First-principles data

| formula | space group | system | experiment | theory | remark | result |
|---|---|---|---|---|---|---|
| C14 NbFe2 | - | based on the r2SCAN crystal structure | formation enthalpy -11.1 kcal/mol (298 K) | RPA | - | formation enthalpy -0.11 eV/atom |
| cotunnite-type SnCl2 | Pnma | on the r2SCAN+rVV10 structure | band gap 3.9 eV (300 K, diffuse reflectance) | mBJ | - | theoretical minimum vertical gap between the valence and conduction bands 4.10 eV |
| Tl3AsSe3 | R3m | - | - | vdW-DF2 | - | compression modulus 15 GPa |
| LiH | Fm-3m | - | C44 46.37 GPa (B1, single crystal, 298 K) | vdW-DF-cx | - | second-order elastic constant C33 80.8 GPa; second-order elastic constant C44 47.2 GPa; second-order elastic constant C66 47.2 GPa |
| B4C | Cm | - | - | PBEsol | in the model cell's axes, which needn't be the real crystal's | second-order elastic constant C11 499 GPa; second-order elastic constant C12 108 GPa; second-order elastic constant C13 99.0 GPa; second-order elastic constant C33 559 GPa; second-order elastic constant C44 199 GPa; second-order elastic constant C66 184 GPa |
| β-FeSi2 | - | - | - | AM05 | - | net magnetic moment μ 0.00 Bohr magnetons per atom |
| D019 YAl3 | P6_3/mmc | - | a = 6.276, c = 4.582 Å (Ni3Sn type, single crystal, X-ray diffraction) | rev-vdW-DF2 | - | length of lattice vector a 6.293 Å; lattice parameter c 4.562 Å |
| B1 LiCl | - | - | volume 17.00 Å³/atom (diffraction) | B3LYP | - | V/N 17.3 Å^3/atom |
| corundum-type Co4Nb2O9 | - | - | - | r2SCAN+D3 | D3 may have made this false; in its own antiferromagnetic order | net magnetic moment μ 0.00 Bohr magnetons per atom |
| C15 ZrFe2 | - | - | volume 14.83 Å³/atom (diffraction) | r2SCAN0 | - | V/N 15.9 Å^3/atom |
| geikielite (MgTiO3) | - | - | band gap 3.7 eV (geikielite) | r²SCAN | - | theoretical minimum vertical gap between the valence and conduction bands 4.07 eV |
| GdRh2Si2 | I4/mmm | - | a = 4.042, c = 9.986 Å (ThCr2Si2-type tetragonal, powder X-ray diffraction) | r2SCAN+D3 | - | length of lattice vector a 4.029 Å; lattice parameter c 9.963 Å |
| zincblende GaSb | F-43m | - | band gap 0.72 eV (cubic, 300 K) | rVV10 | - | theoretical band-gap energy 0.00 eV |
| Cu3N | Pm-3m | - | a = 3.813 Å (anti-ReO3 type) | r2SCAN-L | - | length of lattice vector a 3.809 Å |
| monoclinic LaPO4 | - | based on the r2SCAN crystal structure | band gap 8.7 eV | G0W0 from r2SCAN | - | theoretical band-gap energy 9.08 eV |
| CaSiN2 | Pbca | - | volume 12.11 Å³/atom (150 K, diffraction) | HSE06 | - | V/N 12.0 Å^3/atom |